Computed values

W2MoSi6 (110) surface (C2/m), 8.5 Å slab by revPBE → work function φ 4.51 eV
MnSe (10-10) surface (P63/mmc), 13.1 Å slab by LDA (remark: not the ground state) → work function φ 5.00 eV
Fe2Ni3 (C2/m), (100) surface, 7.2 Å film by PBE → work function φ 4.51 eV
PdPt (100) surface (P4/nmm), 4.1 Å slab by LDA → work function φ 5.39 eV
3R-TaSe2 (R3m), two-dimensional structure, 2-layer slab by PBE+D3(BJ) → work function φ 5.40 eV; vs experiment: TaSe2 (P63/mmc): work function 5.5 eV (film, 4 layers, in-situ ultraviolet photoemission)
hcp Ti (0001) surface, 9.2 Å slab by MS2 → work function φ 4.61 eV; vs experiment: work function 4.45 eV (hcp, (0001) face)
Co (Fm-3m), (110) surface, 15.0 Å film by PBE → work function φ 4.42 eV; vs experiment: Co (fcc, Fm-3m): work function 5 eV
PtNiAl3 (11-20) surface (P3m1), 6.2 Å slab by PBE → work function φ 4.67 eV
Bi, (11-20) surface slab, thickness ≈ 14 Å, Ge substituted for the outermost Bi by r²SCAN (remark: doubtful) → work function φ 4.59 eV
MoP (P-6m2), (11-20) surface, 9.6 Å film by LDA → work function φ 4.78 eV
Fe2PBr (P4mm), two-dimensional structure, layer count 1 by LDA (remark: doubtful) → work function φ 5.66 eV
ZrTaC2 (P4/mmm), (110) surface, 4.6 Å film by LDA → work function φ 3.33 eV
SnSTe (P3m1), sheet, 3 layers by PBEsol+D3 (remark: doubtful) → work function φ 5.66 eV
NiCuAl2 (010) surface (Cm), 5.8 Å slab by BLYP → work function φ 3.54 eV
In, (001) surface slab, thickness ≈ 12 Å, Au substituted for the outermost In by PBE → work function φ 3.80 eV
ZrTiSi2 (010) surface (Pmc21), 15.4 Å slab by LDA → work function φ 3.62 eV
MnFe2Si (110) surface (Fm-3m), 5.8 Å slab by LDA → work function φ 5.12 eV
AgCuS2 (010) surface (P21/c), 4.8 Å slab by PBE → work function φ 5.79 eV
NbBi (110) surface (I41md), 8.2 Å slab by WC → work function φ 4.00 eV
CuFeI4 (P2/m), two-dimensional structure, layer count 1 by LDA → work function φ 5.46 eV
WN (10-10) surface (P63mc), 7.5 Å slab by PBEsol → work function φ 4.42 eV; vs experiment: WN (phase not stated): work function 5 eV
MnFe5 (C2/m), (100) surface, 3.4 Å film by WC → work function φ 4.10 eV
Al2AsSb (Cm), (010) surface, 10.6 Å film by PBEsol → work function φ 4.35 eV
anti-K2NiF4-type Ca4Bi2O (100) surface, 11.8 Å slab by LDA → work function φ 2.83 eV